compound & symmetry & case & theory & result & lab value \\
\hline
Ba2Hf2P3Cl3 & P-6m2 & -4.5% biaxial strain in the (0001) plane & PBEsol & density of states within about 0.2 eV of the Fermi level 0.240 states/eV per atom; energy relative to the unstrained cell 28.35 meV/atom; mean in-plane stress, positive in tension -4.183 GPa & - \\
yttrium nickelate & R-3c & on the lattice of LaNiO3 & revPBE & calculated band gap 0.00 eV & - \\
sulfur & P3_221 & at 1.5 GPa & SCAN & hole mass (harmonic mean over directions) 0.641 m_e & - \\
Sn4Pt3Co & R3m & - & r2SCAN & density of states at the Fermi level 0.473 states/eV per atom & - \\
ZnHg2S2Se & I-4m2 & - & PBE+D3(BJ) & volume 24.7 Å³ per atom & - \\
NaSb & Fm-3m & - & PBE+D3(BJ) & volume 29.0 Å³ per atom & NaSb (P21/c): volume = 29.80 Å³/atom (diffraction) \\
Cu4S2SeTe & P3m1 & - & PET-MAD-S 1.6 (machine-learned potential) & shear modulus (Hill average) 15.49 GPa; Young's modulus (Hill average) 43.61 GPa; elastic constant C11 95.58 GPa; elastic constant C12 67.37 GPa; elastic constant C13 67.52 GPa; elastic constant C33 121.5 GPa & - \\
Ga6AlP2As5 & R3m & +1% uniaxial strain along [0001] & r2SCAN & mean transverse strain -0.172 % & - \\
Ga2InYO6 & P-3m1 & - & PBE0 & calculated band gap 4.29 eV & - \\
Sb2FeGaO6 & R3 & -1.5% biaxial strain in the (0001) plane & PBE & lattice constant a 5.567 Å; lattice constant c 14.52 Å; density 5.943 g/cm³; mean distance to the nearest neighbour 1.950 Å; shortest distance from O to its first shell of neighbours 1.918 Å; longest distance from O to its first shell of neighbours 2.242 Å & - \\
NbTaCN & P3m1 & +2.4% biaxial strain in the (0001) plane & PBE & lattice constant a 3.345 Å; lattice constant c 5.717 Å; density 8.986 g/cm³; mean distance to the nearest neighbour 2.042 Å; shortest distance from C to its first shell of neighbours 2.036 Å; longest distance from C to its first shell of neighbours 2.104 Å & - \\
HgCu2Zr & Fm-3m & - & MS2 & volume 15.7 Å³ per atom & - \\
W3NbS8 & P-6m2 & +3% biaxial strain in the (0001) plane & PBE+D3(BJ) & lattice constant a 3.284 Å; lattice constant c 23.89 Å; density 6.707 g/cm³; mean distance to the nearest neighbour 2.442 Å; shortest distance from W to its first shell of neighbours 2.435 Å; longest distance from W to its first shell of neighbours 2.436 Å & - \\
SnHfMg4O8 & C2/m & - & r2SCAN & mean distance from the Sn site to its 6 nearest neighbours 2.080 Å & - \\
MoTa & Cmmm & +2.25% biaxial strain in the (100) plane & PW91 & calculated band gap 0.00 eV & - \\
SiGe & C2/m & -0.75% biaxial strain in the (100) plane & GFN1-xTB (tight binding) & hole mass (harmonic mean over directions) 0.175 m_e; energy relative to the unstrained cell 1.239 meV/atom; mean in-plane stress, positive in tension -1.156 GPa & - \\